* ordered W$_{0.5}$Mo$_{0.5}$Te$_{2}$ in C2/m: HSE06@PBE calculated band gap 1.18 eV
* HfTiO4 in P21212, (010) surface, 5.1 Å film: DFT (PBE) calculated band gap 3.02 eV [experiment: HfTiO4 (orthorhombic, Pbcn): optical gap 3.42 eV (nanostructure, nanocrystalline sputtered film, allowed indirect transition, optical transmission)]
* Pb2SeTe in R-3m, (11-20) surface, 9.0 Å film: RPBE calculated band gap 1.11 eV [experiment: bulk PbSe0.5Te0.5 (alloy, Fm-3m): band gap 0.3 eV (300 K, optical gap)]
* ordered In$_{0.25}$Al$_{0.75}$ in Pmmm, (110)-oriented surface, 4.8 Å thick layer: DFT-LDA calculated band gap 0.00 eV